| Compound | Space group | Case | measured | Method | Remark | Result |
|---|---|---|---|---|---|---|
| K4CdBi2 | R-3m, #166 | - | - | PBEsol | - | electron effective mass 0.17 electron masses |
| Fe2CoCuN | P4/mmm | C substituting for N, 1 in 8 | - | HISS | - | net spin moment of the cell 57.14 μB; largest spin moment on one atom 2.783 μB |
| MgPtAl | Pnma, #62 | - | - | r2SCAN | - | density of states within about 0.4 eV of the Fermi level 0.326 states/eV per atom |
| ordered Zr2Se0.25S0.75 | Imm2, #44 | - | - | r2SCAN | - | density 6.016 g/cm³; mean distance to the nearest neighbour 2.674 Å; lattice constant a 3.461 Å; lattice constant b 24.04 Å; lattice constant c 6.004 Å; mean distance from S to its 6 nearest neighbours 2.668 Å |
| MoFe2B4 | Immm, #71 | - | volume = 8.47 Å³/atom (diffraction) | PBEsol | - | volume 8.1 Å³ per atom |
| Mn3Sn | P63/mmc, #194 | (0001) face, film thickness 8.5 Å | - | LDA | doubtful: it includes the strain energy of another functional's geometry | surface energy 2.26 J/m² |
| V5Mo7 | C2/m, #12 | - | - | AM05 | - | density of states within about 0.4 eV of the Fermi level 0.703 states/eV per atom |
| BaMn2Al9 | P6/mmm | Sn substituting for Al (2-fold site), 11.1% Sn | - | PBEsol+DMFT | - | largest lasting moment of a d shell in the paramagnet 0.965 μB; largest instantaneous moment of a d shell 2.046 μB |
| VMo4 | R-3m, #166 | (0001) face, film thickness 4.5 Å | - | r2SCAN+SOC | - | work function 3.69 eV |
| TiV2Sn | P42/mmc | neutral Sn-on-Ti antisite, 32-atom cell, from the pure elements | - | PBEsol | - | formation energy 1.09 eV |
| Heusler NbCo2Al | Fm-3m | Cd substituting for Co, 6.25% Cd | - | GAM | - | density of states within about 0.4 eV of the Fermi level 0.429 states/eV per atom; spin polarisation near the Fermi level 9.75 %; net spin moment of the cell 15.01 μB; largest spin moment on one atom 1.257 μB |
| YHfN2 | R-3m, #166 | (11-20) face, film thickness 4.9 Å | - | PBEsol | - | surface energy 2.87 J/m² |